Computed values

GaSbTe3 (P2_1/m)
functional: r²SCAN
average volume per atom: 33 A^3/atom

BeCN2 (I-4m2), at 2.5 GPa
functional: HSE
average volume per atom: 9 A^3/atom

Ga3Hf2N3Zr4 (P1)
functional: GGA-PBEsol
average volume per atom: 16 A^3/atom

CsRbCd2P2 (P4mm), +0.8% biaxial strain in the (001) plane
functional: r2SCAN+D4+SOC
average volume per atom: 29 A^3/atom

SnTe2 (P-3m1)
functional: r2SCAN+rVV10
average volume per atom: 31 A^3/atom

Ca3SiO (Imma), +2% biaxial strain in the (001) plane
functional: PET-MAD-S 1.6 (machine-learned potential)
average volume per atom: 21 A^3/atom
measured: unstrained Ca3SiO (Pnma): volume 20.98 Å³/atom (diffraction)

BaNa4P2 (R-3m)
functional: r²SCAN
average volume per atom: 25 A^3/atom

AuPdV3 (Fmm2)
functional: SevenNet-0 (machine-learned potential)
average volume per atom: 14 A^3/atom

C3GeSi5Sn3 (Cm), biaxially strained by -3% in the (001) plane
functional: HISS+SOC
average volume per atom: 17 A^3/atom

Cu2GaO4Sc (P-3m1), P = 12 GPa
functional: r²SCAN
average volume per atom: 11 A^3/atom

Mg2Pt2Y (I4/mmm)
functional: optB88-vdW
average volume per atom: 20 A^3/atom

BCl3 (P6_3/m), P = 2 GPa
functional: PBEsol+D3
average volume per atom: 21 A^3/atom
measured: BCl3 (P63/m) at ambient pressure: volume 26.21 Å³/atom (diffraction)

S4SnY2 (C2/m)
functional: r²SCAN
average volume per atom: 27 A^3/atom

Cs4CuO2RbTe (P4/mmm)
functional: mBEEF
average volume per atom: 38 A^3/atom

IrMoTiW (F-43m)
functional: GGA-PBEsol
average volume per atom: 15 A^3/atom

Cu2GaTi (F-43m)
functional: r²SCAN
average volume per atom: 13 A^3/atom

Br4K2Sn (C2/m)
functional: HSE
average volume per atom: 36 A^3/atom

BaCdGa (P6_3/mmc)
functional: HSE
average volume per atom: 31 A^3/atom

PbCl2 (P21/m), +0.5% biaxial strain in the (100) plane
functional: vdW-DF2
average volume per atom: 32 A^3/atom
measured: unstrained PbCl2 (Pnma): volume 25.91 Å³/atom (diffraction)

Li6TeO6 (R-3)
functional: GGA-PBEsol
average volume per atom: 9 A^3/atom
measured: volume 9.70 Å³/atom (diffraction)

Mg3RhGa2 (Immm), +1% uniaxial strain along [100]
functional: MACE-MPA-0 (machine-learned potential)
remark: doubtful: it relaxed to a cell whose proportions differ from the given one's by over 8%
average volume per atom: 18 A^3/atom

ordered PbGe0.5Sn0.5 (R-3m)
functional: LDA
average volume per atom: 32 A^3/atom

Hg3SnTe5Zn (R3m)
functional: PET-OMAD-S (machine-learned potential)
average volume per atom: 35 A^3/atom

Al2AsInP2 (I-4m2), biaxially strained by -4.5% in the (110) plane
functional: WC
average volume per atom: 22 A^3/atom

Ti2GaN (R-3m), at 20 GPa
functional: r²SCAN
average volume per atom: 12 A^3/atom

Ag5Pt (Cmmm)
functional: GGA-PBEsol
average volume per atom: 16 A^3/atom

ordered Sc0.75In0.25N (Pm-3m)
functional: GGA-PBEsol
average volume per atom: 12 A^3/atom

Zn2SiO4 (Cmmm)
functional: optB88-vdW
average volume per atom: 10 A^3/atom
measured: Zn2SiO4 (R-3): volume 12.46 Å³/atom (diffraction)

Pt3Rh (Pm-3m)
functional: HSE12s+SOC
average volume per atom: 15 A^3/atom

TaCu5 (P-62m)
functional: HSE
average volume per atom: 13 A^3/atom

Ag2SSe3Y2 (Cm), P = 6 GPa
functional: GGA-PBEsol
average volume per atom: 22 A^3/atom

hcp Ir (P6_3/mmc)
functional: GFN1-xTB (tight binding)
average volume per atom: 15 A^3/atom
measured: Ir (Fm-3m): volume 14.15 Å³/atom (diffraction)